Simulation summary

Q: What does r2SCAN meta-GGA give for Co4N in Pm-3m?
A: The C44 is 39.62 GPa, the highest spin magnetic moment among all atomic sites is 2.085 Bohr magnetons, the Poisson's ratio (Voigt–Reuss–Hill average) is 0.363, the v_L (polycrystal) is 6.306 km s⁻¹, the transverse sound velocity v_t of the polycrystalline aggregate is 2.923 km s⁻¹ and the Debye temperature (elastic) is 452.0 K.
In experiments on Co4N (Pm-3m), the ordered moment is 1.43 μB (film, for Co, 300 K, XMCD).

Q: What does DFT-LDA give for Mn2HgS3 in Imm2 (spin polarization neglected) (remark: doubtful: it includes the strain energy of another functional's geometry)?
A: The total energy relative to the ferromagnetically initialized calculation is -341.6 meV per Mn atom.

Q: What does optB88-vdW give for BaAuInAs2 in P3m1 (-1.5% uniaxial strain along [0001])?
A: The strain energy per atom is 1.147 meV per atom and the axial stress under uniaxial loading (tensile positive) is -0.856 GPa.

Q: What does PET-OMat-S (machine-learned potential) give for Co2GeS2Se in P2_1?
A: The Hill shear modulus is 84.03 GPa and the polycrystalline Young's modulus (Hill) is 206.8 GPa.